First-principles data

HSE06@PBE run on ZnIn₂S₄ (zinc indium sulfide) (Fmm2, orthorhombic) finished: computed band gap = 2.5 eV; vs experimental value: ZnIn2S4 (hexagonal layered, P63mc): band gap = 2.29 eV (powder, UV-Vis diffuse reflectance)